Computed values

With PBEsol, we obtain for ZrWNbC3 (P3m1) an energy of formation of -0.51 eV/atom.

Calculations on trigonal Ag3 As1 Li3 P1 (P3m1, no. 156) with r2SCAN (remark: doubtful: it includes the strain energy of another functional's geometry) yield an energy of formation of -0.38 eV/atom.

Calculations on chalcopyrite AgInS2 (I-42d) with PBEsol yield an energy of formation of -0.43 eV/atom.

With r2SCAN, we obtain for AuGaO2 (P4/mmm) (remark: doubtful: it includes the strain energy of another functional's geometry) an energy of formation of -0.49 eV/atom.

Calculations on trigonal Hf1 Se4 Sn1 (P$\bar{3}$m1, no. 164) with PBE (remark: doubtful: it includes the strain energy of another functional's geometry) yield an energy of formation of -0.84 eV/atom.

Calculations on MgGa2O4 (R3m) with PBEsol yield an energy of formation of -2.20 eV/atom.

With r2SCAN, we obtain for monoclinic N4 Nb1 Ta3 (C2/m, no. 12) an energy of formation of -1.28 eV/atom.

With PBE, we obtain for NiAs-type PtSb (P6$_3$/mmc, no. 194) (remark: doubtful: it includes the strain energy of another functional's geometry) an energy of formation of -0.39 eV/atom. Experiment gives it a formation enthalpy of -105 kJ/mol (298.15 K, direct synthesis calorimetry).